Calculated properties

[rev-vdW-DF2] LiInO2 (lithium indium oxide) (P4/mmm), under an applied pressure of 5 GPa: relative volume change = -3.358 %
[DFT (LDA)] PbCdS2 (R3m): mean atomic volume = 28.2 Å³ per atom
[LDA+U] Cu2CdWO4 (I4mm): calculated bandgap = 0.96 eV
[SevenNet-l3i5 (machine-learned potential)] Ta3Mo3C4Si2 (P-3m1): formation energy = -0.32 eV atom⁻¹
[DFT-PBEsol] K2CdZnP2 (P-6m2), constrained to the K2CdZnAs2 lattice: avg. NN distance rNN = 2.861 Å, average distance from the P site to its 3 nearest neighbors = 2.522 Å
[SevenNet-l3i5 (machine-learned potential)] Hf2Nb2CrC5 (R3m): formation energy = -0.57 eV atom⁻¹
[DFT-PBEsol] Mg3Cd3P4 (P-42m): formation energy = -0.16 eV atom⁻¹
[DFT-PBEsol] TiCd2 (P63/mmc): calculated bandgap = 0.00 eV
[DFT-PBEsol] La5N4Sb (C2/m), -1.5% biaxial (010) strain at constant perpendicular cell length: average DOS within approximately ±0.2 eV of the Fermi level = 0.183 states/eV per atom, E_strained − E_unstrained = 4.942 meV/atom, average in-plane normal stress (+ tensile, − compressive) = -2.318 GPa
[PET-OMat-S (machine-learned potential)] bcc rubidium: mean atomic volume = 90.2 Å³ per atom; vs measured: volume 88.70 Å³/atom (90 K, diffraction)
[RPBE+D3] HgClI (P-4m2) (remark: doubtful: it includes the strain energy of another functional's geometry): formation energy = -0.44 eV atom⁻¹
[rVV10] Sr2Bi2Te5 (P-3m1): mean atomic volume = 38.2 Å³ per atom
[DFT-r2SCAN] Hf3Ti5N8 (P2/m), +3% biaxial strain in the (001) plane: average DOS within approximately ±0.4 eV of the Fermi level = 0.406 states/eV per atom, average in-plane normal stress (+ tensile, − compressive) = 14.89 GPa
[PBE+D3(BJ)] 2H-tungsten diselenide, ε_biax = +2% in the (0001) plane: mean atomic volume = 20.4 Å³ per atom; vs measured: unstrained WSe2 (P63/mmc): volume 20.26 Å³/atom (diffraction)
[DFT (LDA)] MoPtSi (I4mm): average DOS within approximately ±0.2 eV of the Fermi level = 0.879 states/eV per atom, mean Fermi speed = 3.856 10⁵ m/s
[DFT-r2SCAN] Zr2P2ClBr, two-dimensional (2D) nanosheet, biaxially strained in plane by -1% (remark: doubtful): E_vac − EF = 3.95 eV
[MACE-MPA-0 (machine-learned potential)] Au4PbBi (F-43m): mean atomic volume = 22.4 Å³ per atom
[optB88-vdW] HfZrO4 (HZO) (I-4m2), +4.5% shear, axes [110] and [001]: E_strained − E_unstrained = 1.976 meV/atom, shear stress σs = 0.994 GPa
[DFT (LDA)] half-Heusler HfNiSi: mean atomic volume = 15.2 Å³ per atom
[DFT-HSE06] CrSi2 (chromium disilicide) (P6422), ε_biax = -1.5% in the (0001) plane: calculated direct band gap = 1.666 eV; vs measured: unstrained CrSi2 (P6222): smallest direct gap 0.67 eV (optical absorption)
[PET-OMat-S (machine-learned potential)] MnCrTi2O6 (R3) (remark: not the ground state): lowest optical-branch frequency at the BZ center (negative for an imaginary mode) = -229.1 cm⁻¹
[PET-MAD-S 1.6 (machine-learned potential)] double perovskite LiLa2TaO6: mean atomic volume = 12.8 Å³ per atom
[DFT-r2SCAN] HfVO4 (I-4m2): net magnetic moment μ = 0.17 μ_B/atom
[DFT-PBEsol] CuInO2 (copper indium oxide) (P4mm), under an applied pressure of 3 GPa: average DOS within approximately ±0.2 eV of the Fermi level = 0.270 states/eV per atom, mean Fermi speed = 5.993 10⁵ m/s
[DFT-PBE] MgZnHf2O6 (R3) (remark: doubtful: it includes the strain energy of another functional's geometry): formation energy = -2.88 eV atom⁻¹
[DFT-PBEsol] SnSi4Ge5 (I-4), uniaxial [100] strain of -1%: mean atomic volume = 22.5 Å³ per atom
[DFT-PBE] Ag2CuSn (Pmm2): average DOS within approximately ±0.2 eV of the Fermi level = 0.258 states/eV per atom
[PBE+D3(BJ)] Mg2SbCl (R3m): mean atomic volume = 24.9 Å³ per atom
[CHGNet 0.3.0 (machine-learned potential)] Cu2O (Pn-3m), +1.6% biaxial strain in the (001) plane: lowest optical-branch frequency at the BZ center (negative for an imaginary mode) = -66.52 cm⁻¹
[DFT-PBEsol] 8H-silicon carbide, ε_biax = +0.8% in the (10-10) plane: electron band mass = 0.38 mₑ; vs measured: unstrained SiC (α, P63mc): electron mass 0.6 m_e (averaged effective mass)
[DFT-PBEsol] Li5AgTe3 (P-62m): formation energy = -0.65 eV atom⁻¹
[EAM (force field)] L12 Fe3Pd: VRH shear modulus G = 46.09 GPa, Young's modulus (Voigt–Reuss–Hill average) = 124.7 GPa, C11 = 168.0 GPa, C12 = 127.2 GPa, C44 = 78.88 GPa, Poisson's ratio (Hill) = 0.352